{"formula": "monoclinic ZnSnGeO5", "sg": "C2/c", "xc": "r²SCAN", "average volume per atom [Å^3/atom]": 13.0}
{"formula": "orthorhombic Ba2SrPd", "sg": "Immm", "xc": "GGA-PBEsol", "average volume per atom [Å^3/atom]": 45.4}
{"formula": "rutile tungsten dioxide", "sg": "P42/mnm", "xc": "GGA-PBEsol", "average volume per atom [Å^3/atom]": 11.0, "observed": "WO2 (P21/c): volume 11.09 Å³/atom (diffraction)"}
{"formula": "SrLaAsS", "sg": "R3m", "xc": "GGA-PBEsol", "average volume per atom [Å^3/atom]": 27.9}
{"formula": "LaRhPdSi2", "sg": "I-4m2", "xc": "GGA-PBEsol", "average volume per atom [Å^3/atom]": 17.3}
{"formula": "NiAgCu2", "sg": "R3m", "xc": "MACE-MPA-0 (machine-learned potential)", "average volume per atom [Å^3/atom]": 13.4}
{"formula": "monoclinic Ge3SiO8", "sg": "P2/m", "xc": "MACE-MPA-0+D3(BJ) (machine-learned potential)", "average volume per atom [Å^3/atom]": 9.1}
{"formula": "orthorhombic KNa2P", "sg": "Pmmn", "xc": "r²SCAN+D3(BJ)", "average volume per atom [Å^3/atom]": 26.8}
{"formula": "La5Ga4Al", "sg": "P4/mmm", "xc": "r²SCAN", "average volume per atom [Å^3/atom]": 27.0}
{"formula": "monoclinic HfSSe", "sg": "P21/m", "xc": "LDA", "average volume per atom [Å^3/atom]": 22.0}
{"formula": "laurionite-type HPbOI", "xc": "SevenNet-0 (machine-learned potential)", "average volume per atom [Å^3/atom]": 23.0, "observed": "volume 21.56 Å³/atom (diffraction)"}
{"formula": "Al2PAs", "sg": "Pca21", "xc": "HSE", "average volume per atom [Å^3/atom]": 19.9}
{"formula": "Pb2SnSTeSe", "sg": "Cm", "xc": "GGA-PBEsol", "average volume per atom [Å^3/atom]": 28.4}
{"formula": "tetragonal Au5AgSb", "sg": "P4/mmm", "xc": "r²SCAN", "average volume per atom [Å^3/atom]": 19.7}
{"formula": "tetragonal MgY2Sc", "sg": "P4/mmm", "xc": "r²SCAN", "average volume per atom [Å^3/atom]": 28.6}
{"formula": "Ag3Hg2In3Se8", "sg": "P-4", "xc": "HISS", "average volume per atom [Å^3/atom]": 28.1}
{"formula": "orthorhombic CuAgMoTe4", "sg": "P222", "xc": "r²SCAN+rVV10", "average volume per atom [Å^3/atom]": 30.0}
{"formula": "Zr2Ti2MoC4", "sg": "Cm", "xc": "MACE-MPA-0 (machine-learned potential)", "average volume per atom [Å^3/atom]": 12.6}
{"formula": "Ca3InO", "sg": "Pm-3m", "xc": "GGA-PBEsol", "average volume per atom [Å^3/atom]": 22.5}
{"formula": "monoclinic TaNb3Se3S3", "sg": "Pm", "xc": "BEEF-vdW", "average volume per atom [Å^3/atom]": 19.6}
{"formula": "tetragonal Zr8MoWGe6", "sg": "I-42m", "xc": "BEEF-vdW", "average volume per atom [Å^3/atom]": 18.7}
{"formula": "monoclinic Ba2GaSe", "sg": "P21/m", "xc": "r²SCAN", "average volume per atom [Å^3/atom]": 37.2}
{"formula": "trigonal FeCo4", "sg": "P-3m1", "xc": "r²SCAN", "average volume per atom [Å^3/atom]": 11.0}
{"formula": "tetragonal Ti2Ni2Al", "sg": "P4/mbm", "xc": "PET-OMat-S (machine-learned potential)", "average volume per atom [Å^3/atom]": 14.0}